DFT results

When defect chalcopyrite CdIn2Te4 is calculated with PBE+D3(BJ), the cell volume per atom is 35.2 Å³/atom. As measured, it has a volume of 34.10 Å³/atom (diffraction). When cubic AlSb is calculated with DFT-r2SCAN, the cell volume per atom is 29.6 Å³/atom. Measurements on AlSb (F-43m) find a volume of 28.86 Å³/atom (diffraction). We ran CHGNet 0.3.0 (machine-learned potential) on CdMgS2 (space group P3m1) and found that its cell volume per atom is 24.7 Å³/atom. We ran DFT (LDA) on Sn2GeSiO8 (space group Cmm2) and found that its cell volume per atom is 10.1 Å³/atom. We ran RPBE on FePtCo6 (space group P4/mmm) and found that its cell volume per atom is 12.1 Å³/atom. We ran PET-OMat-S (machine-learned potential) on InGa3Sb4 (space group R3m) (at 8 GPa) and found that its cell volume per atom is 27.5 Å³/atom. We ran MACE-MPA-0 (machine-learned potential) on AsTaSe4 (space group Cmmm) and found that its cell volume per atom is 25.1 Å³/atom. We ran DFT-PBEsol on AlInGa2S6 (space group R3) (+1.2% biaxial strain in the (0001) plane) and found that its cell volume per atom is 19.1 Å³/atom. When Cs3CoBr5 (space group I4/mcm) (spins alternating (101) planes) is calculated with DFT-PBE, the cell volume per atom is 41.5 Å³/atom. As measured, Cs3CoBr5 (I4/mcm) has a volume of 37.39 Å³/atom (diffraction). We ran DFT-PBE on rh-In2O3 and found that its cell volume per atom is 13.3 Å³/atom. In the lab, it shows a volume of 12.61 Å³/atom (diffraction). When Al2B3Sb5 (space group R3m) is calculated with DFT-PBEsol, the cell volume per atom is 22.1 Å³/atom. We ran r²SCAN+rVV10 on 1T-PtSe2 (space group P-3m1) (remark: doubtful: it relaxed to a cell whose proportions differ from the given one's by over 8%) and found that its cell volume per atom is 21.2 Å³/atom. In experiments on PtSe2 (P-3m1), the volume is 20.18 Å³/atom (diffraction).